In2NBr (P-6m2) by r²SCAN+rVV10 -> density 5.188 g/cm^3, mean nearest-neighbour (NN) spacing 2.474 Å, a 3.598 Å, In-site bond length averaged over the 3 nearest neighbours 2.474 Å
tin monoxide (Pmn2_1), +0.5% biaxial strain in the (010) plane by PBE+D3(BJ) -> static dielectric constant κ 15 [experiment: unstrained SnO (tP4, P4/nmm): static permittivity 9.72]
CoIr2 (P-3m1), +2% biaxial strain in the (0001) plane by r²SCAN -> N(E) within ~0.2 eV of EF 0.997 states/eV per atom, Fermi-surface average of vF 4.671 10⁵ m/s, spin polarisation of the electronic states near the Fermi level -21.84 %, largest atomic spin magnetic moment 1.851 μB
Li2PdO2 (Immm), -0.75% uniaxial strain along [010] by r²SCAN+rVV10 -> average volume per atom 10 Å3/atom [experiment: unstrained Li2PdO2 (Immm): volume 10.41 Å³/atom (diffraction)]
TiSnS4, nanosheet by GGA-PBE -> ionization potential (IP) 6.4 eV
Cd3Zn3STe5 (Cm), -0.5% biaxial strain in the (001) plane by GGA-PBEsol -> a 22.52 Å, unit cell dimension b 4.300 Å, c-axis lattice parameter 7.198 Å, density 5.733 g/cm^3, mean nearest-neighbour (NN) spacing 2.586 Å, shortest S nearest-neighbour distance 2.442 Å
ScAlN2 (R-3m), +2% biaxial strain in the (11-20) plane, other dimensions held by TPSS -> theoretical band-gap energy 0.9 eV
IrCuAl (F-43m) by GGA-PBEsol -> bulk modulus B 173 GPa
InGaAs2 (R3m), on the lattice of InGaSb2 by CHGNet 0.3.0 (machine-learned potential) (remark: without LO-TO splitting) -> highest Γ-point phonon frequency 161 cm⁻¹
ZrSi2O6 (C222), -2.4% biaxial strain in the (001) plane by GGA-PBEsol (remark: doubtful) -> harmonic mean of the directional hole effective masses 1.963 m_0
InGaAsP (Pmm2) by GGA-PBEsol -> average volume per atom 24 Å3/atom
PbZnSe2 (P-6m2) by HSE -> theoretical minimum direct energy gap 0.790 eV
Cs2NaCrF6 (Fm-3m) by MACE-MPA-0 (machine-learned potential) -> bulk modulus B 35 GPa
BaCu2S2 (I4/mmm) by PET-OMat-S (machine-learned potential) -> elastic tensor component C44 30.22 GPa, isotropic Poisson ratio (VRH) 0.299, longitudinal wave velocity of the polycrystalline aggregate 4.460 km/s, polycrystalline transverse sound velocity 2.386 km/s, elastic Debye temperature θD 295.5 K
ordered Ge0.25Si0.75O2 (C2/m), +2% biaxial strain in the (100) plane, other dimensions held by GGA-PBEsol -> mean nearest-neighbour (NN) spacing 1.804 Å, shortest O nearest-neighbour distance 1.787 Å, distance from oxygen to the furthest atom in its first coordination sphere 1.925 Å
ordered Ca0.5Sr0.5SnO3 (P4/mmm), at 6 GPa by MACE-MPA-0 (machine-learned potential) -> average volume per atom 13 Å3/atom
AlCo (Pm-3m), on the lattice of HfCo by GGA-PBEsol -> magnetic moment 0.2 μ_B/atom
Sb2Se2Te (R-3m) by PBE+D3(BJ) (remark: doubtful: the gap is so narrow that the bands may be crossed or inverted) -> theoretical band-gap energy 0.1 eV
Al3PAs2 (Imm2), -1.5% uniaxial strain along [010] by GFN1-xTB (tight binding) -> energy relative to the unstrained structure 1.373 meV atom⁻¹, stress along the uniaxial loading direction (positive for tension) -1.376 GPa
SnSb2Se2Te2, sheet, +3.2% uniaxial strain along a shortest lattice vector by RPBE (remark: doubtful: the gap is so narrow that the bands may be crossed or inverted) -> theoretical band-gap energy 0.1 eV
Cs2ScTlCl6 (Fm-3m), -0.8% biaxial strain in the (001) plane by GGA-PBEsol -> harmonic mean of the directional hole effective masses 0.638 m_0, energy relative to the unstrained structure 0.914 meV atom⁻¹, ⟨σ∥⟩ (tension positive) -0.459 GPa
ZrSi5N8 (Pm), +1.5% biaxial strain in the (010) plane by PET-OMAD-S (machine-learned potential) -> average volume per atom 12 Å3/atom
VAsCl, sheet by GGA-PBE (remark: doubtful) -> work function Φ 3.8 eV
body-centered tetragonal zinc oxide, +0.5% biaxial strain in the (001) plane by PBE+D3(BJ) -> theoretical minimum direct energy gap 0.722 eV [experiment: unstrained ZnO (wurtzite, P63mc): band gap 3.2 eV]